Q: What does SCAN give for Bi2WO6 (Pca21)?
A: The E_f is -1.7 eV per atom.
Experimentally, it has a formation enthalpy of -1441 kJ/mol (oxide-melt solution calorimetry).